| formula | space group | case | method | V/N [Å^3/atom] | measured |
|---|---|---|---|---|---|
| Au8Cu4Y | I4/mmm | - | r2SCAN meta-GGA | 16.6 | - |
| Cu2HgSiS4 | Pmn21 | - | r²SCAN+rVV10 | 19.0 | - |
| Zr16ScY15O56 | R-3m | - | r2SCAN meta-GGA | 13.1 | - |
| SnHgF6 | R-3 | - | r²SCAN+rVV10 | 14.5 | - |
| silver aluminum telluride (AgAlTe2) | I-42d | - | r²SCAN+rVV10 | 30.3 | volume = 29.31 Å³/atom (diffraction) |
| Be7ZnCd8O16 | I-4 | - | r²SCANh | 10.7 | - |
| CuSc2Si3 | Fmmm | - | r2SCAN meta-GGA | 16.4 | - |
| Ca2Ti3O8 | C2/m | - | HSEsol | 12.0 | - |
| AlNi2Lu2 | Immm | - | DFT (PBEsol) | 17.1 | - |
| V3Ti | Immm | no spin | r2SCAN meta-GGA | 14.2 | - |
| full-Heusler GaTiRu2 | - | - | r2SCAN meta-GGA | 13.9 | - |
| Ag30Mg2F | P4/mmm | no spin | r2SCAN meta-GGA | 17.3 | - |
| GaV20Si4C7 | Cmm2 | - | r2SCAN meta-GGA | 11.0 | - |
| Ba6La2Fe4O15 | Cc | - | r²SCAN+U | 16.2 | - |
| Nb5Se2 | I4/mmm | - | r²SCAN+rVV10 | 18.9 | - |
| τ-boride Co21Ta2B6 | - | - | r2SCAN meta-GGA | 9.8 | - |
| chalcopyrite copper gallium telluride | - | - | r²SCANh | 27.2 | - |
| chalcopyrite ZnGeP2 | I-42d | - | r2SCAN meta-GGA | 19.9 | volume = 20.05 Å³/atom (diffraction) |
| OsZrP | Pnma | - | r2SCAN meta-GGA | 15.4 | - |
| SnGaInO5 | Pnma | - | r2SCAN meta-GGA | 13.0 | - |
| Sn4CaTe5 | I4/mmm | - | r²SCAN+rVV10 | 32.1 | - |
| HgMg15B144N16 | R3m | - | r2SCAN meta-GGA | 7.9 | - |
| SrGaO4B | Pnma | - | HSE06 hybrid DFT | 11.6 | SrGaO4B (Pccn): volume = 14.18 Å³/atom (diffraction) |
| ilmenite-type zinc metatitanate | - | - | r²SCAN+rVV10 | 10.2 | - |